Calculated properties

| Compound | Space group | Case | experiment | Theory | Remark | Calculated band gap [eV] |
|---|---|---|---|---|---|---|
| CdI2 | R-3m | - | CdI2 (phase not stated): band gap = 3.5 eV | HSE06@PBE | - | 2.8 |
| Ta2WMo2 | Fmmm | -0.8% uniaxial strain along [001] | - | SCAN | - | 0.0 |
| In3GaP4 | Cm | - | In0.75Ga0.25P (P63mc): band gap = 1.6 eV (nanostructure, 10 K, photoluminescence assigned to band-to-band emission) | DFT-r2SCAN | - | 1.0 |
| SiAsCl | Ima2 | under 1 GPa pressure | - | HSE06@PBE | - | 1.5 |
| CaAl₂TiO₆ | R32 | - | - | DFT-PBEsol | - | 2.2 |
| HfSSe | C2/m | +3.6% shear strain between [010] and [100] | - | HSE06@PBE | - | 1.1 |
| AgDyS2 | R-3m | - | - | DFT (LDA) | - | 0.0 |
| Ga₂TeSe | R3m | +2.25% strain along the [1-100] axis, no transverse cell relaxation | GaTe0.5Se0.5 (alloy, monoclinic, C2/m): band gap = 1.8 eV (nanostructure, photoluminescence) | PBE0@PBE | doubtful: the step to a band edge, which was taken from another method's bands, may not hold here | 0.9 |
| Hf₂ZrTiN₄ | C2/m | - | - | DFT-PBEsol | - | 0.0 |
| K₂TaNbO₆ | Amm2 | - | KTa0.5Nb0.5O3 (alloy): band gap = 3.6 eV | GW (G0W0 from PBEsol) | - | 3.1 |
| Ge₃SiO₈ | Cc | - | - | PW91 | - | 1.8 |
| LiLaV₂O₇ | I-4m2 | +3% uniaxial deformation along [110] | - | GW (G0W0 from PBE) | - | 1.7 |
| KLiSnN₂ | P-4m2 | +1% equibiaxial strain in (100) | - | GW (G0W0 from PBEsol) | - | 1.2 |
| Ag₄ClI₃ | P3m1 | +3% shear deformation between [1-100] and [0001] | - | HSE06@PBE | - | 2.0 |
| PbCl2 | - | sheet | - | HSE06@PBE | - | 4.0 |
| Sn₂SSe | P4/nmm | - | - | DFT (LDA) | doubtful: the k-points may have missed a band edge, or a crossing of bands | 0.5 |
| Cd5MgS5Se | P3m1 | - | - | DFT-PBEsol | - | 0.9 |
| KLaTi₂O₆ | Amm2 | -2% uniaxial deformation along [001] | - | mBJ | - | 2.9 |
| barium hafnium sulfide | P3m1 | - | - | DFT-HSE06 | - | 2.3 |
| tetragonal lanthanum oxyfluoride | - | - | - | DFT-PBE | - | 4.4 |
| CaSrTi₂O₆ | P4/mmm | - | - | LAK | - | 2.4 |
| SnPb2Se2Te | P3m1 | - | - | DFT-HSE06 | - | 0.4 |
| CoNiSnSi | P4mm | - | - | DFT-PBEsol | - | 0.0 |
| HgZn7SeTe7 | Pm | +2% uniaxial strain along [001], other dimensions held | - | DFT-PBE | - | 0.3 |